In experiments on TaSi2 (P6222), the work function is 4.71 eV (298 K). rev-vdW-DF2 predicts that TaSi₂(101̄1) (#181) (outer planes as cut: Si/Si/Si/TaSi at depths of 0.0/0.1/0.7/1.2 Å) (remark: not checked against measurements) has a work function Φ of 5.05 eV.
optB88-vdW//rev-vdW-DF2 predicts that Rh₂Si(001) (#62) (outer planes as cut: Rh/Si/Rh/Rh at depths of 0.0/0.7/0.9/2.0 Å, axes: 5.5 × 3.9 × 7.4 Å) (remark: not checked against measurements) has a work function Φ of 4.95 eV.
r2SCAN+rVV10 predicts that Al(111) with Zn on 1/4 of the lattice sites of the first layer (remark: the added element's arrangement is assumed) has a work function Φ of 4.08 eV.
r2SCAN meta-GGA predicts that cleavage along a (111) plane doped with Be at Rh sites in Rh (#225) (4.0 Be atoms/nm² (1 per 4 primitive surface cells), charge-neutral supercell, cleaved between atomic layers 2.19 Å apart, Be on the relaxed cleavage surface) has a work function Φ (of the face with Be) of 4.92 eV.
As measured, the (111) surface of Ag (Fm-3m) has a work function of 4.6 eV (single crystal, (111) face, UPS secondary electron cutoff). LDA on rescaled PBEsol geometries gives Ag(111) (#225) (unreconstructed surface) (remark: not checked against measurements) a work function Φ of 4.88 eV.
GGA-PBEsol gives Mo(110) with Au on 1/4 of the lattice sites of the first layer (remark: the added element's arrangement is assumed) a work function Φ of 4.83 eV.
RPBE predicts that Ir(111) under 3% of biaxial tension has a work function Φ of 5.31 eV.
Experiment gives Ni2Si (Pnma) a work function of 4.94 eV. rev-vdW-DF2 predicts that Ni₂Si(100) (#62) (outer planes as cut: Ni/Ni/Si/Si at depths of 0.0/0.6/0.9/1.2 Å, axes: 5.0 × 3.7 × 7.0 Å) (remark: not checked against measurements) has a work function Φ of 5.01 eV.
In experiments on TiN (Fm-3m), the work function is 3.75 eV. LDA on rescaled PBEsol geometries gives TiN(335) (#225) (N-terminated (111) vicinal, no reconstruction, 2nd-lowest-energy step termination at mid-range μ in PBEsol, lowest CN = 3 (Ti), N step excess of −1.3 atoms per period over bulk and terrace contributions) (remark: not checked against measurements) a work function Φ of 4.66 eV.
GGA-PBEsol gives a 2-ML-thick Pd film grown pseudomorphically on W(110) (remark: the added element's arrangement is assumed) a work function Φ of 5.34 eV.
In experiments on Pd2Si (P-62m), the work function is 5.1 eV. r2SCAN+rVV10//rev-vdW-DF2 predicts that Pd₂Si(101̄1) (#189) (outer planes as cut: PdSi/Si/Pd/Pd at depths of 0.0/0.5/0.7/1.2 Å) (remark: not checked against measurements) has a work function Φ of 4.81 eV.
Measurements on MoSi2 (I4/mmm) find a work function of 4.73 eV. r2SCAN+rVV10//rev-vdW-DF2 predicts that MoSi₂(101) (#139) (outer planes as cut: Mo/Si/Si/Mo at depths of 0.0/1.0/2.0/3.0 Å, axes: 3.2 × 3.2 × 7.9 Å) (remark: not checked against measurements) has a work function Φ of 3.73 eV.
optB88-vdW//rev-vdW-DF2 predicts that RhSi(110) (#62) (outer planes as cut: Si/Rh2/Si/Si at depths of 0.0/0.5/1.0/1.4 Å, axes: 5.6 × 3.1 × 6.4 Å) (remark: not checked against measurements) has a work function Φ of 4.85 eV.
When the (112) surface of Cu (Fm-3m) is measured, the work function is 4.53 eV (single crystal, (112) face, photoelectric yield). LDA on rescaled PBEsol geometries gives Cu(112) (#225) (off-cut from (111), not reconstructed) (remark: not checked against measurements) a work function Φ of 4.90 eV.
optB88-vdW//rev-vdW-DF2 gives HfSi(101) (#62) (outer planes as cut: Hf/HfSi/Si/Si at depths of 0.0/1.1/1.5/2.3 Å, axes: 6.9 × 3.8 × 5.2 Å) (remark: not checked against measurements) a work function Φ of 3.55 eV.
As measured, Ru (hexagonal close packed, P63/mmc) has a work function of 4.71 eV. RPBE on rescaled PBEsol geometries predicts that Ru(303̄1) (#194) (miscut from (101̄0), no reconstruction, short first interlayer spacing on the terrace, second-lowest-energy step-edge termination (PBEsol), minimum coordination number 6 at Ru) (remark: not checked against measurements) has a work function Φ of 4.30 eV.
optB88-vdW//rev-vdW-DF2 gives Mo₃Si(111) (#223) (outer planes as cut: Si/Mo3/Si/Mo3 at depths of 0.0/0.7/1.4/2.1 Å) (remark: not checked against measurements) a work function Φ of 4.59 eV.
In experiments on PtSi (Pnma), the work function is 4.97 eV. optB88-vdW//rev-vdW-DF2 predicts that the (201) surface of PtSi (Pnma) (outer planes as cut: Pt/Si/Pt/Pt at depths of 0.0/0.2/0.3/1.3 Å, axes: 5.7 × 3.6 × 6.0 Å) (remark: not checked against measurements) has a work function Φ of 5.34 eV.
optB88-vdW//rev-vdW-DF2 predicts that Al₂Cu(100) (#140) (outer planes as cut: Cu2/Al2/Al2/Cu2 at depths of 0.0/1.0/2.1/3.0 Å, axes: 6.0 × 6.0 × 4.9 Å) (remark: not checked against measurements) has a work function Φ of 4.52 eV.
r2SCAN+rVV10//rev-vdW-DF2 gives TiAl₃(213) (#139) (outer planes as cut: Al/Al/Al/Ti at depths of 0.0/0.4/0.7/1.1 Å, axes: 3.8 × 3.8 × 8.6 Å) (remark: not checked against measurements) a work function Φ of 4.27 eV.
r2SCAN on r2SCAN+rVV10 geometries predicts that the bare Au(111) slab (remark: the real surface's full reconstruction is left out) has a work function Φ of 5.20 eV.
GGA-PBEsol predicts that the crystal surface cut parallel to the (2 2 1̄) plane of WSi₂ (C11b structure, unreconstructed, vicinal to (110), lowest-energy edge termination in PBEsol at midway chemical potentials, whose least coordinated atom is Si with 5 neighbours, with 1 more Si atom per period than the crystal and its terraces would have) (remark: not checked against measurements) has a work function Φ of 4.40 eV.
optB88-vdW//rev-vdW-DF2 predicts that Al₅W(101̄1) (#182) (outer planes as cut: Al/Al/Al/Al at depths of 0.0/0.3/0.6/0.9 Å, number 2 by rising energy of 2 such terminations, which differ deeper down) (remark: not checked against measurements) has a work function Φ of 4.73 eV.
r2SCAN+rVV10//rev-vdW-DF2 gives TiSi(111) (#62) (outer planes as cut: Ti/Si/Ti/Si at depths of 0.0/0.3/0.4/1.0 Å, axes: 6.5 × 3.6 × 5.0 Å) (remark: not checked against measurements) a work function Φ of 3.83 eV.
LDA on rescaled PBEsol geometries gives the (4 3 -1) surface of RuAl (Pm-3m) (unreconstructed, vicinal to (110)) (remark: not checked against measurements) a work function Φ of 4.92 eV.
r2SCAN+rVV10 on rescaled PBEsol geometries predicts that NiSi₂(111) (fluorite structure, unreconstructed, terminated by a complete Si-Ni-Si trilayer) (remark: not checked against measurements) has a work function Φ of 4.68 eV.
In experiments on TiSi2 (Fddd), the work function is 4 eV (approximate mid-value of reported values). r2SCAN+rVV10//rev-vdW-DF2 gives TiSi₂(110) (#70) (outer planes as cut: Si2/Si2/Ti2/Si2 at depths of 0.0/0.7/1.4/2.1 Å, axes: 4.8 × 8.3 × 8.5 Å) (remark: not checked against measurements) a work function Φ of 4.45 eV.
In the lab, the (100) surface of Pb (Fm-3m) shows a work function of 4.01 eV ((100) face). GGA-PBEsol predicts that Pb(100) (#225) (unreconstructed surface) (remark: not checked against measurements) has a work function Φ of 3.87 eV.
optB88-vdW//rev-vdW-DF2 predicts that the (111) surface of PtAl2 (Fm-3m) (outer planes as cut: Al/Pt/Al/Al at depths of 0.0/0.9/1.7/3.4 Å) (remark: not checked against measurements) has a work function Φ of 4.33 eV.
r2SCAN+rVV10 predicts that Co(0001) with Sb on 1/4 of the lattice sites of the first layer (remark: the added element's arrangement is assumed) has a work function Φ of 4.52 eV.
Experimentally, CoSi2 (Fm-3m) has a work function of 4.4 eV (approximate mid-value of reported values). r2SCAN meta-GGA gives CoSi₂(100) (#225) (fluorite-type structure, 15.9 Å slab, with a stepped cut in a cell of 5.31 × 5.31 Å) (remark: r2SCAN probably overstates the clean faces' magnetism) a work function Φ of 3.96 eV.
Experimentally, ZrSi2 (Cmcm) has a work function of 3.9 eV. optB88-vdW//rev-vdW-DF2 predicts that the (010) surface of ZrSi2 (Cmcm) (outer planes as cut: Si/Si/Zr/Si2 at depths of 0.0/1.6/2.3/4.5 Å, axes: 3.7 × 14.8 × 3.7 Å) (remark: not checked against measurements) has a work function Φ of 5.31 eV.